DFT results

1. SnAl2MgO6 [R3, No. 146], +1.5% biaxial strain in the (0001) plane: PBEsol volume 10 Å³ per atom
2. Al5GaSn [P4/mmm]: r2SCAN DOS near E_F (about ±0.2 eV) 0.387 states/eV per atom
3. ScLaSb [I4/mmm, No. 139]: PBEsol (remark: without LO-TO splitting) ω_max(Γ) 226 cm-1
4. Zn2Ag4Si2Se3S5 [P1, No. 1], +4.5% uniaxial strain along [100]: r2SCAN largest Ag–ligand distance in the first coordination shell 2.762 angstrom, mean strain normal to the load axis -1.478 %
5. RbCs3Cl4 [Cmmm, No. 65]: r2SCAN (remark: doubtful) reciprocal of the direction-averaged inverse hole effective mass 1.935 m_e
6. In2Ir2B [C2/m, No. 12]: r2SCAN volume 16 Å³ per atom
7. RhNb3 [Pm-3n, No. 223], +0.5% uniaxial strain along [110]: HSE06 computed energy gap 0.0 eV [lab value: unstrained RhNb3 (Pm-3n): band gap = 0 eV (a metal, no gap)]
8. half-Heusler SnIrNb, -1.6% biaxial strain in the (001) plane: SCAN computed energy gap 0.8 eV
9. AgCuSe4O10 [P-1, No. 2]: HSE06+D3(BJ) volume 14 Å³ per atom
10. In2NAs [P-4m2, No. 115]: PBEsol calculated density 6.300 g/cm^3, ⟨d_NN⟩ 2.357 angstrom, unit-cell parameter a 3.965 angstrom, unit-cell edge length c 10.68 angstrom, mean N-site bond distance (CN = 4) 2.232 angstrom
11. InWV2 [P4/mmm, No. 123]: HSE06 (remark: doubtful: a missing or small moment may come from starting with too little spin, or none) wavenumber of the lowest-lying optical phonon at the Brillouin zone centre (negative if imaginary) 119.4 cm-1
12. Sb2S5 (antimonic sulfide) [C2/c, No. 15]: MACE-MPA-0 (machine-learned potential) (remark: without LO-TO splitting) ω_max(Γ) 314 cm-1